Calculated properties

Sc2SbAsS6 [Pm]; LDA; volume 20.9 Å³ per atom
Ti2CPb [C2/m]; r2SCAN; volume 15.7 Å³ per atom
Cu3PS2Se2 [Fmm2]; MACE-MPA-0 (machine-learned potential); volume 19.3 Å³ per atom
Zr3CuP [Cmcm]; HSE06; volume 19.6 Å³ per atom
Sr3Cu2O5 [Immm]; MACE-MPA-0 (machine-learned potential); volume 14.4 Å³ per atom
FeRh5Ga4 [P4/mmm]; r2SCAN; volume 13.5 Å³ per atom
Cu2CdGeSe2Te2 [P1]; PBEsol; volume 25.2 Å³ per atom
In3AlGa2P6 [Cm]; PBEsol; volume 22.7 Å³ per atom
Mo8C3P [P422]; PET-OMat-S (machine-learned potential); volume 12.4 Å³ per atom
InGa4P2N2Sb [Cm]; PBEsol; volume 18.4 Å³ per atom
La3Cu4In4 [I-43m]; PET-OMat-S (machine-learned potential); volume 23.4 Å³ per atom
MnZn6Ga6 [C2/m]; PBEsol; volume 15.3 Å³ per atom
Li6Ac2AsP3 [Cm]; HSE06; volume 19.2 Å³ per atom
Ba4Zn2AgAl [Pmm2]; PBEsol; volume 33.9 Å³ per atom
CsRbMgCrH6 [P3m1]; r2SCANh; volume 16.7 Å³ per atom
YCuOSe [P4/nmm]; HSE06; volume 16.5 Å³ per atom
CaMgYZn [P4mm]; PBEsol; volume 25.5 Å³ per atom
KLiSeO4 [Imm2]; SevenNet-0 (machine-learned potential); volume 19.6 Å³ per atom
Tl2TeCl2Br4 [C2/m]; HSE06; volume 34.4 Å³ per atom
MgSnP2O8 [C2/m]; MACE-MPA-0 (machine-learned potential); volume 12.0 Å³ per atom
Pt4AuCu [P4/mmm]; PBEsol; volume 14.8 Å³ per atom
Pt3Ag [R-3m]; PBEsol; volume 15.3 Å³ per atom; vs lab value: Pt3Ag (Pm-3m): volume = 14.83 Å³/atom (diffraction)
YScTa2Ir4Sb2P2 [Pm]; HSE06; volume 19.2 Å³ per atom
Hf2TaNbO8 [Cmm2]; PBEsol; volume 12.1 Å³ per atom
V12IrRh3 [Fm-3]; MACE-MPA-0 (machine-learned potential); volume 13.4 Å³ per atom
Co6Ga4Sn3Ge [C2]; PET-OMat-S (machine-learned potential); volume 14.9 Å³ per atom
YLuHf4C3N3 [P2/m]; SevenNet-l3i5 (machine-learned potential); volume 13.0 Å³ per atom
Al4CO4 [Cmc21]; MACE-MPA-0+D3(BJ) (machine-learned potential); volume 12.3 Å³ per atom; vs lab value: volume = 12.46 Å³/atom (diffraction)
Ni5AlIn2 [Cmmm]; PBEsol; volume 13.0 Å³ per atom
LaZrTe3 [C2/m]; PBEsol; volume 29.7 Å³ per atom
Sc2Ni2Si [Immm]; r2SCAN+rVV10; volume 15.1 Å³ per atom
Ga4AlPSb4 [Cm]; r2SCAN; volume 27.2 Å³ per atom